First-principles data

Formula, Space group, Theory, Average volume per atom [A^3/atom], experimental value
YF3, P-3c1, DFT-r2SCAN, 11, YF3 (Pnma): volume = 11.96 Å³/atom (diffraction)